DFT results

According to PBE0@PBE, a (010) slab of SnSiO4 (Cmmm) (9.7-Å-thick slab) has a computed E_gap of 3.9 eV.
According to PBE, Ag2O3 (Fdd2) has an a-axis length of 10.58 Å, a lattice parameter b of 12.95 Å and a lattice constant c of 3.868 Å. In the lab, it shows a = 10.49, b = 12.869, c = 3.664 Å (diffraction, on the paper's own axes).
According to PBEsol, a neutral N monovacancy (next to 4 Hf and 2 Ti) in Ti2HfN3 (I4/mmm) (supercell size: 30 atoms) has an average outward breathing displacement of the defect's nearest neighbours of 0.030 Å and a largest host-atom relaxation distance of 0.050 Å.
At the PET-OMat-S (machine-learned potential) level, In substituting for Sn in NaAgSn (P63/mmc) (1 in 12) shows a substitutional energy of 0.1 eV.
According to PBE, a (11-20) slab of Si3C (P3m1) (6.8-Å-thick slab) has a mean nearest-neighbour (NN) spacing of 1.983 Å, a slab thickness between the outermost nuclei of 6.528 Å and a minimum interatomic distance of 1.828 Å.
According to r²SCAN, Cu3Au-type Ir3Hf (remark: doubtful: it includes the strain energy of another functional's geometry) has an E_f of -0.9 eV per atom.
At the PET-MAD-S 1.6+D3(BJ) (machine-learned potential) level, a neutral Si antisite on the Ge site in Ge3Si3N8 (P-6) (28-atom supercell, referenced to the pure elements) shows an energy of formation of -2.6 eV.
At the PBE+D3(BJ) level, SnGeSi2O8 (P1) shows a CBM effective mass of 0.67 m₀.
According to PET-OMAD-S+D3(BJ) (machine-learned potential), Al4Zn3Mg3N8 (C2) (remark: doubtful: the cell and its end members may not have kept one structure) has an energy relative to the composition-weighted average of Mg3Al2N4 and Zn3Al2N4 in their C2/c forms of 5.082 meV/atom.
According to LDA, a (001)-oriented slab of NbTa2Ge4Si2 (around 13 Å in thickness, indices relative to the ordered structure's axes, outermost Ge exchanged for V) (remark: doubtful) has an electron work function of 5.2 eV.
According to PBEsol, TiSiN2O (Cc) has a lowest ω_opt(Γ) (< 0 if imaginary) of 143.0 1/cm.
At the HSE06@PBE level, the (10-10) surface of Ga3Al3As2PSb3 (P31m) (18.8 Å film) shows an ionization energy of 4.8 eV.
At the HSE06@PBE level, a 2D slab of Sb4S3Te3 (Cm) (1-layer-thick film) (remark: doubtful) shows an E_vac − E_CBM of 3.9 eV.
At the PBE level, a sheet of SnO shows an ionization energy of 5.4 eV.
At the Stillinger-Weber (force field) level, sphalerite-type CdTe shows a V/N of 34 Å³ per atom. Experiment gives it a volume of 34.01 Å³/atom (diffraction).
According to PBEsol, a (0001)-oriented slab of Ni2Al3 (approximately 10 Å thick, with Ti on the outermost Al sites) has a mean density of states in a window of roughly ±0.2 eV centred on EF of 0.591 states/eV per atom.
According to SevenNet-0 (machine-learned potential), a sheet of NbSe2 (R-3m) (1 layer) (remark: doubtful: it includes the strain energy of another functional's geometry) has an E_f of -0.8 eV per atom.
At the PBE level, a neutral Sb antisite on the In site (site 4 of 4) in In6SbAs4P (Cm) (36-atom supercell, referenced to the pure elements) (remark: doubtful: it includes the strain energy of another functional's geometry) shows an energy of formation of 1.7 eV.
According to PET-OMAD-S (machine-learned potential), a substitutional In impurity at the Mo site (site 2 of 2) in MoN (P63/mmc) (site fraction 1/16) has a substitutional energy of 3.0 eV.
At the HSE06 level, Li2BaSrH6 (P4/mmm) shows a computed width of the largest electronic gap close to EF of 2.966 eV and a computed HOMO-LUMO gap of 2.966 eV.
At the PBEsol level, Hg2Cd4Se5S (P3m1) (remark: doubtful) shows an elastic constant C13 of 37.98 GPa, an elastic constant C33 of 83.50 GPa and an elastic constant C44 of 13.14 GPa.
According to WC, a (010) slab of Ge2Sb2Te5 (Cm) (6.0-Å-thick slab) has an E_vac − E_CBM of 3.8 eV.
According to r²SCAN, a (010) slab of ZnSiPAs (Cc) (11.6-Å-thick slab) has a specific surface energy of 0.9 J/m2.
At the PBEsol level, a (110) slab of zincblende SnGe (H-terminated 8.7 Å slab) shows a surface energy referenced to the bulk and molecular H2 of 0.431 J/m2.
At the PBEsol level, Co on a lattice site in fcc Cu (site fraction 1/27) shows a mean density of states in a window of roughly ±0.4 eV centred on EF of 0.390 states/eV per atom.
At the PBE level, a (001) slab of monoclinic NbAlO4 (18.7-Å-thick slab) shows an ionization energy of 6.8 eV.
According to r2SCAN+D3(BJ), a (0001) slab of rhombohedral Sb (14.7-Å-thick slab) (remark: doubtful: it includes the strain energy of another functional's geometry) has a specific surface energy of 0.3 J/m2.
At the PBE+D3(BJ) level, a sheet of LaZrBr2 (R3m) (2 layers) (remark: doubtful) shows an electron work function of 4.2 eV.
According to HSEsol, a 2D slab of WSSe (R3m) (1-layer-thick film) has a computed minimum direct band gap of 2.304 eV. In the lab, WSSe (alloy, P63/mmc) shows an optical gap of 1.77 eV (1 layer, micro-photoluminescence peak).
At the r²SCAN level, TaFeO4 (P21/c) (remark: not the ground state) shows a maximum atom-resolved spin moment of 4.161 Bohr magnetons. Experiment gives TaFeO4 (P42/mnm) an ordered moment of 2.96 μB (for Fe, 77 K).
At the EAM (force field) level, a (0001) slab of hcp Ru (6.4-Å-thick slab) shows a specific surface energy of 3.0 J/m2.
At the HSE06@PBE level, a 2D slab of 2H-WTe2 (4-layer stack) shows an ionization energy of 4.7 eV.